With DFT-r2SCAN, we obtain for Hf3Al (Pm-3m) a crystal density of 11.58 g/cm^3, a formation energy ΔEcp relative to the most competing phases of 16 meV per atom, an atomisation energy per atom of 5.91 eV atom⁻¹ and a DOS at EF of 0.80 per eV per atom. With DFT-HSE06, we obtain for BaMg4STe4 (P213) a theoretical electronic band gap of 3.2 eV. With DFT-r2SCAN, we obtain for AlLi2Pd(113) surface (P42/mmc) a vacuum work function of 3.6 eV. Calculations on a neutral missing manganese atom (v_Mn) in MnSi5Th3 (Imma) with DFT-r2SCAN yield a change in total supercell magnetisation on introducing a vacancy of 3.69 Bohr magnetons. With r²SCAN+rVV10, we obtain for BeO4W (I-4) a STH binding energy of 0.46 eV and a self-trapped hole level depth of 1.21 eV. Calculations on MnO8Ti3 (P-4m2) with DFT-r2SCAN yield a crystal density of 4.06 g/cm^3, a formation energy ΔEcp relative to the most competing phases of 32 meV per atom and an atomisation energy per atom of 6.30 eV atom⁻¹. With DFT-PBEsol, we obtain for B4Mn3Zn (Pmmm) a maximum local magnetic moment of 1.64 Bohr magnetons, a saturation magnetic polarisation Js of 0.00 T, a magnitude of the spin polarisation of the Fermi-level density of states of 0.00 % and an E(lowest non-FM order) − E(FM) of -24 meV per magnetic atom. Calculations on a neutral missing oxygen atom (v_O) in AgO2Y (R-3m) (O-rich) with DFT-r2SCAN yield an E_form of 4.7 eV. With DFT-PBEsol, we obtain for alpha-Bi2O3 a bulk modulus B of 65 GPa. Experiment gives it a bulk modulus of 85.4 GPa (alpha, monoclinic, powder, 300 K, high-pressure synchrotron XRD). With DFT-r2SCAN, we obtain for calcium ferrite-type MgAl2O4 (Pnma) a total (electronic + ionic) dielectric constant of 15. Experiment gives MgAl2O4 (spinel) a static permittivity of 8.75 (ceramic, microwave frequency, sintered at 1460 C). With DFT-HSE06, we obtain for C31F96P2S15 (P1) a theoretical electronic band gap of 2.0 eV. With r²SCAN+rVV10, we obtain for MnNb7S16 (Pmma) a theoretical electronic band gap of 0.0 eV. With DFT-r2SCAN, we obtain for CaKO5Re (P4/nmm) a V/N of 18 Å^3/atom. With RPBE, we obtain for Ba2S3Zn(013) surface (Pnma) an adsorption energy of atomic hydrogen at the GGA-RPBE level of 1.45 eV. Calculations on the (001) surface of Sr3Ru8O18 (C2/m) with PET-MAD, on structures that it relaxed and DFT didn't (remark: on the O side of (001), next to O and Ru) yield a dissociative adsorption barrier of gas-phase H2 (MLIP, on MLIP-relaxed structures) of 2.16 eV and a transition-state energy for H2 dissociation (MLIP energies and geometries) of 2.16 eV. Calculations on Cs2KNbF6 (I4/mmm) with DFT-r2SCAN (remark: the magnetic order is undecided) yield a maximum local magnetic moment of 1.00 Bohr magnetons and a saturation magnetic polarisation Js of 0.12 T.